Simulation summary

We ran GFN1-xTB (tight binding) on GaInN2 [No. 156] (-1.5% biaxial strain in the (11-20) plane) and found that its atomic volume is 14.7 Å3/atom.

We ran PBEsol on antiperovskite Sc3InN [Pm-3m] (+1% biaxial strain in the (001) plane) and found that its atomic volume is 17.5 Å3/atom. Measurements on unstrained Sc3InN (Pm-3m) find a volume of 17.60 Å³/atom (diffraction).